DFT results

PET-OMat-S (machine-learned potential) run on Pb4Ir2Pt2C3N (space group Fmmm, #69) (remark: without LO-TO splitting) finished: highest zone-center phonon = 910 cm⁻¹
r2SCAN run on SrAg4Sb2 (space group R-3m), +3% uniaxial strain along [11-20] (remark: without LO-TO splitting) finished: highest zone-center phonon = 135 cm⁻¹
r2SCAN run on In2Al4P3Sb3 (space group P3m1), -3% biaxial strain in the (11-20) plane (remark: without LO-TO splitting) finished: highest zone-center phonon = 463 cm⁻¹
PBEsol run on ordered In0.25Al0.75As (space group P-43m, #215), uniaxial [001] strain of +0.8% (remark: without LO-TO splitting) finished: highest zone-center phonon = 361 cm⁻¹
rev-vdW-DF2 run on Ba2IrZnN (space group P4/mmm, #123), +2% strain along the [110] axis, no transverse cell relaxation (remark: without LO-TO splitting) finished: highest zone-center phonon = 783 cm⁻¹
PBEsol run on K3VO4 (space group I-42m, #121), +1% biaxial strain parallel to (001) (remark: without LO-TO splitting) finished: highest zone-center phonon = 813 cm⁻¹
LDA run on PbSnAs2 (space group I-42d) (remark: without LO-TO splitting) finished: highest zone-center phonon = 220 cm⁻¹
PBEsol run on Ti4TaV3Mn2 (space group Amm2, #38), uniaxial [100] strain of +2% (remark: without LO-TO splitting) finished: highest zone-center phonon = 311 cm⁻¹
PBEsol run on LaAgZn2 (space group R-3m, #166) (remark: without LO-TO splitting) finished: highest zone-center phonon = 179 cm⁻¹
PBEsol run on Rb2LiIrF6 (space group Fm-3m) (remark: without LO-TO splitting) finished: highest zone-center phonon = 542 cm⁻¹
HSE06 run on NbPt2 (space group Immm, #71), [100]–[001] shear strain: +1.5% (remark: without LO-TO splitting) finished: highest zone-center phonon = 200 cm⁻¹
PBEsol run on Li2CaGeSe2S2 (space group Fmm2, #42) (remark: without LO-TO splitting) finished: highest zone-center phonon = 391 cm⁻¹
PBEsol run on Ge5Sn3 (space group R3m) (remark: without LO-TO splitting) finished: highest zone-center phonon = 252 cm⁻¹
HSE06 run on Ca3InO (space group Pm-3m, #221) (remark: without LO-TO splitting) finished: highest zone-center phonon = 275 cm⁻¹
SOGGA run on AuSn2 (space group R-3m, #166), [11-20]–[0001] shear strain: +2.25% (remark: without LO-TO splitting) finished: highest zone-center phonon = 118 cm⁻¹
MACE-MPA-0 (machine-learned potential) run on In2CuGa3O6 (space group C2/m, #12), +3% biaxial strain parallel to (001) (remark: without LO-TO splitting) finished: highest zone-center phonon = 558 cm⁻¹
PBEsol run on ZnTiF6 (space group Fm-3m, #225), +3% biaxial strain parallel to (001) (remark: without LO-TO splitting) finished: highest zone-center phonon = 637 cm⁻¹
vdW-DF-C09 run on LaMoN2 (space group P4/mmm) (remark: without LO-TO splitting) finished: highest zone-center phonon = 593 cm⁻¹
rVV10 run on HfTi2S5Se (space group P3m1) (remark: without LO-TO splitting) finished: highest zone-center phonon = 343 cm⁻¹
r2SCAN run on HfPtCu2 (space group P4/mmm, #123) (remark: without LO-TO splitting) finished: highest zone-center phonon = 186 cm⁻¹
PBEsol run on SrO2 (space group Cmcm, #63), uniaxial [100] strain of -2% (remark: without LO-TO splitting) finished: highest zone-center phonon = 898 cm⁻¹; vs experiment: unstrained SrO2 (I4/mmm): highest zone-centre phonon = 865 cm⁻¹ (powder, Raman)
PET-OMat-S (machine-learned potential) run on Ag5Sn (space group P-62m, #189), +1% biaxial strain parallel to (0001) (remark: without LO-TO splitting) finished: highest zone-center phonon = 150 cm⁻¹
HSE06 run on CaLa2Ir (space group R3m) (remark: without LO-TO splitting) finished: highest zone-center phonon = 138 cm⁻¹
rigid-ion Morse (force field) run on Sr6SnO8 (space group Fm-3m, #225) (remark: without LO-TO splitting) finished: highest zone-center phonon = 614 cm⁻¹
r2SCAN run on RbMgScCl6 (space group P312) (remark: without LO-TO splitting) finished: highest zone-center phonon = 347 cm⁻¹
PBEsol run on D022 NbAl3 (space group I4/mmm, #139), uniaxial [100] strain of -0.5% (remark: without LO-TO splitting) finished: highest zone-center phonon = 362 cm⁻¹
r2SCAN run on Mg4RhCd (space group P4/mmm, #123) (remark: without LO-TO splitting) finished: highest zone-center phonon = 346 cm⁻¹
HSE06 run on Sc6O (space group P-31m, #162) (remark: without LO-TO splitting) finished: highest zone-center phonon = 340 cm⁻¹
PBEsol run on ordered Cs0.25K0.75H (space group I4/mmm, #139) (remark: without LO-TO splitting) finished: highest zone-center phonon = 683 cm⁻¹
r2SCAN run on FrLiS (space group Cmcm) (remark: without LO-TO splitting) finished: highest zone-center phonon = 676 cm⁻¹
PET-MAD-S 1.6+D3(BJ) (machine-learned potential) run on Cu2SiO3 (space group Cmc2_1, #36), +0.8% biaxial strain parallel to (100) (remark: without LO-TO splitting) finished: highest zone-center phonon = 1155 cm⁻¹
r2SCAN run on omega-Fe (space group P6/mmm, #191) (remark: without LO-TO splitting) finished: highest zone-center phonon = 278 cm⁻¹